Computed values

Crystal	Symmetry	System	Method	Calculated bandgap energy [eV]	experiment
WB2	#65	-	r²SCAN	0.00	WB2 (P63/mmc): band gap = 0 eV (metallic, no gap)
BaMgCu2P2	P-3m1	-0.5% biaxial strain in the (11-20) plane	r²SCAN	0.00	-
LaAg2HgSi	#107	-	HSE	0.00	-
Cd2Zn2S3Te	R3m	-3% biaxial strain in the (0001) plane, other dimensions held	HISS+SOC	0.42	-